Computed values

At the r²SCAN level, tantalum vanadium germanide (Ta<sub>2</sub>V<sub>3</sub>Ge) (space group #194) shows a G-modulus of 70 GPa and an E-modulus of 189 GPa. According to r2SCAN+rVV10, Cd<sub>2</sub>Rb<sub>2</sub>Si<sub>2</sub>O<sub>7</sub> (space group #162) has a net magnetization of 0.0 Bohr magnetons per atom. According to the bands' velocities (r2SCAN, with PBEsol's spin-orbit correction), YPd<sub>2</sub>Au<sub>4</sub> intermetallic (space group #139) has a r2SCAN plasma frequency of 4.30 eV. At the vdW-DF-cx level, Al<sub>2</sub>SeS (space group #156) shows a net magnetization of 0.0 Bohr magnetons per atom. At the r²SCAN level, spinel V<sub>2</sub>ZnO<sub>4</sub>(211) surface shows a surface formation energy of 1.6 J/m2. According to perturbation theory (r2SCAN), ZnMg<sub>2</sub>SeS<sub>2</sub> (space group #36) has a high-frequency dielectric constant used as input to AMSET of 4.4. According to r²SCAN, the (100) surface of LaRuSi3 (space group I4mm) has an E<sub>vac</sub> − E<sub>F</sub> of 4.0 eV. At the r2SCAN+U level, delafossite FeCuO<sub>2</sub> shows a largest site-resolved magnetic moment of 4.00 μB, a μ<sub>0M</sub> of 0.00 T and a lowest energy among non-FM spin configurations, referenced to FM of -10 meV per magnetic atom. Experimentally, it has an ordered moment of 4.4 μB (for Fe, by neutron diffraction) and a saturation moment per atom of 1.25 μB (delafossite, rhombohedral, powder, in a saturating field, 8 K, pulsed-field magnetization). At the r²SCAN level, Nb4GaC2 (space group P63/mmc) shows a volume per atom of 14 Å3/atom. At the G0W0@PBEsol level, nickel bismuth sulfide (Ni<sub>3</sub>Bi<sub>2</sub>S<sub>2</sub>) (space group #12) (start: PBEsol) shows an electron lifetime at 2 eV (G0W0 on PBEsol) of 5.1 fs, an electron IMFP at 2 eV from PBEsol-based G0W0 of 1.6 nm, a quasihole lifetime at 2 eV from one-shot GW on top of PBEsol of 5.5 fs, a hole inelastic mean free path at 2 eV (G0W0 on top of PBEsol) of 0.39 nm and an electron IMFP at 5 eV from PBEsol-based G0W0 of 1.8 nm. At the r²SCAN level, the (011) face of zinc tin oxide (Zn<sub>2</sub>SnO<sub>4</sub>) (space group #62) shows a surface formation energy of 0.8 J/m2. According to HSE, Y2GaS (space group Cmcm) has a formation energy of -1.5 eV/atom.